AsI3 (arsenic triiodide) in R-3, [1-100] axis strained uniaxially by +1.6% | CHGNet 0.3.0+D3(BJ) (machine-learned potential) | V/N 36.9 Å³ per atom; vs lab value: unstrained AsI3 (R-3): volume = 40.19 Å³/atom (diffraction)